According to PET-OMAD-S (machine-learned potential), chalcopyrite copper gallium diselenide has a bulk modulus of 67 GPa. When it is measured, the bulk modulus is 71 GPa (chalcopyrite).
At the PET-OMAD-S (machine-learned potential) level, ZrPtSi (zirconium platinum silicide) (Pnma) shows a bulk modulus of 178 GPa.
At the PBEsol level, HfNbSi₂ (hafnium niobium silicide) (R3̄m) shows a bulk modulus of 142 GPa.
According to PET-OMAD-S (machine-learned potential), SrCd₂Si₂ (strontium cadmium silicide) (I4/mmm) has a bulk modulus of 60 GPa.
According to PET-OMat-S (machine-learned potential), NbTiCN (I4₁md) has a bulk modulus of 269 GPa.
According to PET-OMAD-S (machine-learned potential), rock-salt LaP (Fm-3m) has a bulk modulus of 68 GPa. When it is measured, the bulk modulus is 67 GPa.
According to PBEsol, zinc-blende Sn₀.₅Ge₀.₅ (biaxially strained by +3% in the (001) plane) has a bulk modulus of 45 GPa.
According to PBEsol, kotulskite (PdTe) (P63/mmc) has a bulk modulus of 117 GPa.
At the PBE level, B1 rubidium chloride shows a bulk modulus of 14 GPa. In experiments on RbCl (Fm-3m), the bulk modulus is 18.7 GPa (4.2 K).
At the PBEsol level, HfTiCAs (P4/mmm) shows a bulk modulus of 165 GPa.
At the PBEsol level, zinc-blende ZnS (at p = 9 GPa) shows a bulk modulus of 118 GPa. When ZnS (sphalerite, F-43m) at ambient pressure is measured, the bulk modulus is 76.9 GPa.
According to PBEsol, Ge2Sn (I41/amd) has a bulk modulus of 56 GPa.